When orthorhombic perovskite YInO3 (under an applied pressure of 6 GPa) is calculated with HSE, the calculated smallest direct gap is 4.561 eV. We ran PBEsol+DMFT on BaCo2F6 (P-31m, #162) (+1.6% uniaxial strain parallel to [11-20]) and found that its largest lasting moment of a d shell in the paramagnet is 2.933 μB and its largest instantaneous moment of a d shell is 2.944 μB. When BiAsSe3 (R3m, #160) (under an applied pressure of 3 GPa) is calculated with PET-OMat-S+D3(BJ) (machine-learned potential), the volume is 24 Å³/atom. When cubic perovskite CaSnO3 is calculated with PET-MAD-S 1.6 (machine-learned potential) (remark: without LO-TO splitting), the top optical phonon is 753 cm-1. When CsInTe2 (I-4m2, #119) is calculated with DD-r²SCANH, the calculated smallest direct gap is 1.828 eV. We ran HSE on Au3Sb (I4/mmm, #139) and found that its volume is 19 Å³/atom. When NaBr3 (P-1, #2) is calculated with HSE, the density is 3.032 g/cm³, the mean distance to the nearest neighbour is 2.631 Å, the lattice constant a is 5.886 Å, the lattice constant c is 7.606 Å and the mean distance from the Na site to its 8 nearest neighbours is 3.310 Å. We ran GGA-PBEsol on ordered Mg0.6Cd0.4Se (R-3m, #166) and found that its volume is 21 Å³/atom. When BaO2 (Cmcm, #63) (uniaxial ε_[010] = -3.6%, ε⊥ = 0) is calculated with LDA, the calculated smallest direct gap is 2.711 eV. We ran r²SCAN on BaPtSnSi2 (I4mm, #107) and found that its energy of formation is -0.6 eV/atom. When Hf2SnS4TeSe (Cm, #8) is calculated with HSE06+D3(BJ), the volume is 24 Å³/atom. We ran r²SCAN+rVV10 on La2NiGa3 (Pmm2, #25) and found that its volume is 22 Å³/atom. When ZrNbAs (I4/mmm, #139) (ε_biax = -0.8% in the (001) plane) is calculated with r²SCAN (remark: doubtful), the energy relative to the unstrained cell is 2.562 meV/atom. When CaCuAl4Ge2 (R-3m, #166) is calculated with optB88-vdW (remark: doubtful: it includes the strain energy of another functional's geometry), the energy of formation is -0.4 eV/atom. We ran SG4 on SrZrO3 (R3c, #161) and found that its volume is 14 Å³/atom. In experiments on SrZrO3 (Pnma), the volume is 13.79 Å³/atom (diffraction). When Cd2Zr3O8 (C2/m, #12) (uniaxial ε_[001] = -2.4%, ε⊥ = 0) is calculated with GGA-PBEsol, the calculated smallest direct gap is 3.506 eV. When Fe2CoIr6 (P-31m) is calculated with TM, the volume is 13 Å³/atom. We ran LDA on Co3Al (Fm-3m, #225) and found that its volume is 11 Å³/atom. We ran HSE on CsNaOsO4 (I-4, #82) and found that its bulk modulus is 15 GPa. When KSbTe2 (R-3m, #166) is calculated with GGA-PBEsol, the lowest optical phonon at the zone centre (negative if imaginary) is 75.79 cm⁻¹. When InB3Sb2As2 (Amm2) (-3% biaxial strain in the (001) plane) is calculated with GGA-PBEsol, the volume is 18 Å³/atom. When Ba4Hf3SnO12 (P4/mmm, #123) is calculated with HSE, the calculated smallest direct gap is 4.633 eV. When ordered In0.5Ga0.5As0.25Sb0.75 (P-4m2, #115) is calculated with rev-vdW-DF2 (remark: doubtful: the cell isn't fully relaxed), the volume is 32 Å³/atom. When MgLu2HfO6 (R3, #146) is calculated with GGA-PBEsol, the energy of formation is -3.4 eV/atom.